| formula | space group | case | method | result | experimental value |
|---|---|---|---|---|---|
| Au$_2$In$_6$Sn | P-3m1, trigonal | (0001) biaxial strain, ε = -2.4% | DFT-r2SCAN | a 4.587 angstrom; lattice parameter c 24.79 angstrom; crystallographic density D$_x$ 8.835 g/cm³; nearest-neighbor distance averaged over all atoms 2.868 angstrom; minimum distance from Sn to its nearest neighbors 2.975 angstrom; distance from tin to the furthest atom in its first coordination sphere 3.337 angstrom | - |
| NaMnS$_2$O$_8$ | P321, trigonal | - | PBE+U | a 5.224 angstrom; lattice parameter c 6.935 angstrom | - |
| TiSi | Cmmm, orthorhombic | (001) biaxial strain, ε = -1.5% | DFT-PBE | a 3.599 angstrom; cell length b 4.125 angstrom; lattice parameter c 3.859 angstrom; crystallographic density D$_x$ 4.403 g/cm³; nearest-neighbor distance averaged over all atoms 2.638 angstrom; minimum distance from Si to its nearest neighbors 2.638 angstrom | unstrained TiSi (FeB type, Pnma): density = 4.34 g/cm³ |
| GeGa2Te4 | R-3m | +1.6% biaxial strain in the (0001) plane | rev-vdW-DF2 | a 4.157 angstrom; lattice parameter c 38.44 angstrom; crystallographic density D$_x$ 6.255 g/cm³; nearest-neighbor distance averaged over all atoms 2.835 angstrom; minimum distance from Ge to its nearest neighbors 2.929 angstrom; distance from germanium to the furthest atom in its first coordination sphere 2.929 angstrom | - |
| K$_4$NiPdAs$_4$ | C2/m, monoclinic | - | DFT-PBEsol | a 14.15 angstrom; cell length b 6.457 angstrom; lattice parameter c 5.819 angstrom; crystallographic density D$_x$ 3.881 g/cm³; nearest-neighbor distance averaged over all atoms 2.735 angstrom; conventional unit-cell parameter β 91.61 ° | - |
| EuAl$_7$Ge$_3$ | R-3c, rhombohedral | - | PBE+U | a 8.651 angstrom; lattice parameter c 20.48 angstrom | - |
| GeSiC$_2$ | P-6m2, hexagonal | P = 6 GPa | rev-vdW-DF2 | a 3.147 angstrom; lattice parameter c 6.130 angstrom; crystallographic density D$_x$ 3.939 g/cm³; nearest-neighbor distance averaged over all atoms 1.817 angstrom; minimum distance from Ge to its nearest neighbors 1.817 angstrom; distance from germanium to the furthest atom in its first coordination sphere 1.817 angstrom | - |
| RuIr$_3$O$_8$ | R-3, rhombohedral | - | DFT-PBE | a 6.951 angstrom; lattice parameter c 8.505 angstrom; crystallographic density D$_x$ 11.28 g/cm³; nearest-neighbor distance averaged over all atoms 2.005 angstrom; minimum distance from O to its nearest neighbors 2.001 angstrom; distance from oxygen to the furthest atom in its first coordination sphere 2.019 angstrom | - |
| Li$_2$CuW$_2$O$_8$ | P-1, triclinic | -1.5% [100] uniaxial strain | DFT-PBE | a 5.015 angstrom; cell length b 5.490 angstrom; lattice parameter c 5.988 angstrom; crystallographic density D$_x$ 6.573 g/cm³; nearest-neighbor distance averaged over all atoms 1.889 angstrom; minimum distance from Li to its nearest neighbors 2.024 angstrom | Li2CuW2O8 (P-1): a = 4.962, b = 5.492, c = 5.884 Å (powder XRD, on the paper's own axes) |
| Mo2VN3 | P-3m1 | at 1.5 GPa | DFT-PBEsol | a 2.818 angstrom; lattice parameter c 8.141 angstrom; crystallographic density D$_x$ 8.448 g/cm³; nearest-neighbor distance averaged over all atoms 2.097 angstrom; mean Mo-site bond distance (CN = 6) 2.160 angstrom | - |
| Pb$_2$ZrTiO$_6$ | P4mm, tetragonal | -2% [110] uniaxial strain | DFT-PBEsol | a 3.954 angstrom; lattice parameter c 8.571 angstrom; crystallographic density D$_x$ 8.052 g/cm³; nearest-neighbor distance averaged over all atoms 2.057 angstrom; minimum distance from Ti to its nearest neighbors 1.770 angstrom; distance from titanium to the furthest atom in its first coordination sphere 1.770 angstrom | - |
| bct Sn | I4/mmm | - | DFT-r2SCAN | a 3.530 angstrom; lattice parameter c 4.378 angstrom; crystallographic density D$_x$ 7.226 g/cm³; nearest-neighbor distance averaged over all atoms 3.320 angstrom; minimum distance from Sn to its nearest neighbors 3.320 angstrom; distance from tin to the furthest atom in its first coordination sphere 3.530 angstrom | a = 3.182, c = 5.831 Å (diffraction); Sn (β (white), I41/amd): density = 7.29 g/cm³ (293 K) |